Ti11Hf31Bi2O88 (P1, triclinic) by r2SCAN meta-GGA => density 8.98 g/cm³, energy above competing phases 42 meV/atom, cohesive energy 7.33 eV/atom
Sc3O4 (Cmcm, orthorhombic) by r2SCAN meta-GGA => bulk modulus 194 GPa
ZrCo2O6 (Pbcn, orthorhombic) by r2SCAN meta-GGA => energy of formation -1.93 eV per atom
Ga9Ni6Co2LiAs2 (P2/m, monoclinic) by GGA-PBEsol => bulk modulus 135 GPa
SiAsS (Pnna, orthorhombic) by HSE06+D3 => theoretical band gap 2.82 eV
MoV6S14 (P63/m, hexagonal) by r²SCAN+D4 (remark: the magnetic order is undecided) => net moment 0.26 μB per atom
Zr3Hf3O10Se2 (P21/c, monoclinic) by r²SCAN+rVV10 => bulk modulus 167 GPa
Ir5Co19 (P-6m2, hexagonal) by r2SCAN meta-GGA => bulk modulus 241 GPa
CsSbSe2 (P-1) by r²SCAN+rVV10 => volume 35.5 Å³ per atom [experiment: CsSbSe2 (P21/c): volume 35.65 Å³/atom (diffraction)]
Zn2Ir12Sc4CsGe2 (I4/mmm, tetragonal) by r2SCAN meta-GGA => volume 17.3 Å³ per atom
Rb3BO3 (P21/c) by r2SCAN meta-GGA => volume 19.2 Å³ per atom
ZnMo4Ti2GeC4 (P-6m2, hexagonal) by r2SCAN meta-GGA => energy of formation -0.41 eV per atom
HgBa (Pm-3m, cubic) by r2SCAN meta-GGA => energy of formation -0.59 eV per atom
CsIn2Te4 (I422) by r²SCAN+rVV10, with faces that a learned potential relaxed and DFT didn't => formation energy of a 5 nm particle, from slabs that a learned potential relaxed and DFT didn't -0.493 eV per atom
MgLi2O2 (Pmma, orthorhombic), (201) surface plane by r2SCAN meta-GGA (remark: on (201), nearest to Li and O) => barrier to splitting gaseous H2 in r2SCAN 0.08 eV, barrier to splitting adsorbed H2 in r2SCAN 0.16 eV, transition-state energy for splitting H2 in r2SCAN 0.08 eV
SmRu2Si2 (P4/nmm) by r2SCAN meta-GGA (remark: 4f moments left out) => net moment 0.00 μB per atom
AgGeNH3I3 (Cc, monoclinic), carriers: holes by HSE06 with spin-orbit coupling where it matters, at 300 K => density-of-states mass of the holes in HSE06 0.47 mₑ
Si4N5 (C2/m, monoclinic), compare: mixture by RPBE against the same mixture relaxed again => energy in RPBE above the mixture of its competing phases 64 meV per atom
brookite (TiO2), (021) surface plane by r2SCAN meta-GGA => adsorption energy of H2O on a metal or metalloid ion -1.16 eV, adsorption energy of NH3 on a metal or metalloid ion -1.25 eV, adsorption energy of H2O on a metal or metalloid ion less that of NH3 0.09 eV
Ru3Co3W2 (P-6m2, hexagonal) by r2SCAN meta-GGA => volume 13.0 Å³ per atom
Sn15TcGe31Si16S (P1, triclinic) by r2SCAN meta-GGA => energy of formation 0.08 eV per atom
H2Si4C4O (R-3m, rhombohedral) by r2SCAN meta-GGA => bulk modulus 71 GPa
CaY2ScAl3HfO12 (Ibca) by r2SCAN meta-GGA => density 4.99 g/cm³, energy above competing phases 0 meV/atom, cohesive energy 6.92 eV/atom
KSbO3-type Ru3Bi3O11, (111) surface plane by r2SCAN meta-GGA => work function 5.21 eV
AlRh (P213, cubic), (210) surface plane by r2SCAN meta-GGA => surface energy 2.09 J/m²
BaLaAlTiO6 (P4mm) by r2SCAN meta-GGA => net moment 0.00 μB per atom
Al2NaCsTe2S2 (C2/c, monoclinic) by r²SCAN+rVV10 => energy of formation -1.15 eV per atom
AlKSiTeSe3 (P1, triclinic) by r²SCAN+rVV10 => volume 30.4 Å³ per atom
Ba3Li2H4OCl2 (I4/mmm, tetragonal) by HSE06 hybrid DFT => theoretical band gap 3.69 eV
CuTi3Si3 (Cmcm, orthorhombic), (113) surface plane by r2SCAN meta-GGA => work function 4.51 eV
Zr3O3N2 (P-1), (121) surface by r2SCAN meta-GGA => surface energy 1.12 J/m²
Mn6AlSi (P4/mmm) by r2SCAN meta-GGA => net moment 0.38 μB per atom